{"compound": "WC-type molybdenum monophosphide", "system": "biaxial ε∥ = +1.5%, (0001) plane", "method": "r2SCAN", "volume per atom [Å³/atom]": 14.7, "experimental value": "unstrained MoP (P-6m2): volume = 14.35 Å³/atom (diffraction)"}